First-principles data

LiTi4N5 in I4/m, no. 87 by DFT (PBEsol) => mass density 4.92 g/cm3, energy above the convex hull of competing phases -2 meV atom⁻¹, total DOS at the Fermi energy 0.26 per eV per atom
ZnW6O12 in R-3, no. 148 by r2SCAN meta-GGA => heat of formation -1.94 eV per atom
TlBiO2 in I-4, no. 82 by r2SCAN meta-GGA => mass density 9.07 g/cm3, energy above the convex hull of competing phases -21 meV atom⁻¹, energy of cohesion 3.58 eV per atom
SrZnTaN3 in Cc, no. 9 by HSE06 hybrid DFT => cell volume per atom 15.4 A^3/atom
Zr7I6Br8 in R3, no. 146, temperature: 900, bands: hse06, doping: 19 by Boltzmann transport at a constant relaxation time (r2SCAN's bands fitted to HSE06's, with spin-orbit coupling) => thermopower at n = 10¹⁹ cm⁻³ and T = 900 K within the constant scattering time approximation -511 μV/K, electron conductivity effective mass at 900 K and a carrier concentration of 10¹⁹ cm⁻³ 0.93 m_e, n-type complexity factor Nv*K* at 900 K and n = 10¹⁹ cm⁻³ 2.8, maximum n-type power factor at 900 K (τ = 10 fs) 46.3 μW/(cm K²), maximum n-type power factor along the best axis at 900 K (τ = 10 fs) 48.1 μW/(cm K²), n-type power factor anisotropy at 900 K (best-axis peak over worst-axis value at the same doping) 1.1
Nd7Mn9O28 in Pm, no. 6 by r2SCAN+U, quasi-harmonic to first order => average linear thermal expansion coefficient at 300 K (r2SCAN+U) 7.0 ppm/K, r²SCAN+U average coefficient of linear thermal expansion between 300 and 1000 K 8.5 ppm/K, Grüneisen γ (r²SCAN+U, 300 K) 1.39, (∂p/∂T)_V (300 K, r2SCAN+U) 3.77 MPa/K
Ir2Pt6BeSi3 in F-43m, no. 216 by r2SCAN meta-GGA => mass density 15.49 g/cm3, energy above the convex hull of competing phases 21 meV atom⁻¹, energy of cohesion 6.22 eV per atom, total DOS at the Fermi energy 0.31 per eV per atom
Lu2O3 in R-3c, no. 167, temperature: 300 by r2SCAN meta-GGA => highest principal lattice thermal conductivity (LTC) at 300 K from an r2SCAN phonon BTE calculation 15.86 W/m·K, mean κ_lat at 300 K with no phonon–isotope scattering (r2SCAN phonon BTE) 15.67 W/m·K, Γ_4ph/Γ_total of heat-carrying phonons at 300 K (r2SCAN, BTE) 3.8 %, Λ at κ_cum/κL = 0.5 (r2SCAN phonon BTE, 300 K) 162.6 nm, BTE-calculated LTC along the a axis at 300 K using r2SCAN 15.86 W/m·K, κL along b at 300 K (r2SCAN, phonon BTE) 15.86 W/m·K; vs experiment: Lu2O3 (Ia-3): thermal conductivity 12.5 W/(m K) (295 K)
Al2SbTe in P4/mmm, no. 123 by r2SCAN meta-GGA => cell volume per atom 24.1 A^3/atom
MoO(OH) in Pmn21, temperature: 300 by r2SCAN+U => four-phonon scattering fraction for heat-carrying modes at 300 K from the Boltzmann transport equation with r2SCAN+U 5.2 %, MFP above which phonons contribute half of κL at 300 K from the Boltzmann transport equation with r²SCAN+U 81.4 nm
Bi7Mo7O30 in R3, no. 146 by r2SCAN+U => calculated Eg 1.31 eV
LiMgGa in Pnma, no. 62 by r2SCAN meta-GGA => cell volume per atom 17.5 A^3/atom
Hf15SiO32 in I-42m, no. 121 by r2SCAN meta-GGA => mass density 10.01 g/cm3, energy above the convex hull of competing phases 60 meV atom⁻¹, energy of cohesion 7.68 eV per atom
NiHf3Se6 in P63cm, no. 185, (11-20)-oriented surface, treated as non-magnetic by r2SCAN+rVV10 => surface energy 0.81 J m⁻²
phenacite-type Ge3N4 by HSE06 hybrid DFT => calculated smallest direct gap 3.74 eV, mass density 5.29 g/cm3, energy above the convex hull of competing phases -87 meV atom⁻¹; vs experiment: Ge3N4 (rhombohedral, R-3): density 5.25 g/cm³ (pycnometry)
Sc3In5O12 in R-3, no. 148 by r2SCAN meta-GGA => cell volume per atom 12.7 A^3/atom